First-principles data

rhombohedral CeSnPN [R-3m]; DFT-HSE06; calculated bandgap: 0.76 eV
MnCuGe [P63mc]; DFT-r2SCAN; calculated bandgap: 0.00 eV
cubic GeP [Fm-3m]; r2SCAN+rVV10; calculated bandgap: 0.00 eV; vs measured: GeP (C2/m): band gap 0.9 eV
Ge2SeS [P63mc]; DD-RSH-CAM with spin-orbit coupling; calculated bandgap: 0.44 eV; vs measured: Ge2SeS (alloy, Pnma): band gap 1.38 eV (polarised absorption and photoreflectance)
monoclinic MgGe$_{2}$F$_{6}$ [C2/c]; DFT-r2SCAN; calculated bandgap: 5.14 eV
cubic Pb$_{2}$ZnWO$_{6}$ [Fm-3m]; DD-r2SCANH with spin-orbit coupling; calculated bandgap: 3.90 eV
trigonal Be$_{5}$Si$_{5}$C$_{6}$N$_{2}$ [P3m1]; DFT-HSE06; calculated bandgap: 0.46 eV
plumboselite (Pb$_{3}$O$_{2}$(SeO$_{3}$)); DFT-HSE06; calculated bandgap: 3.58 eV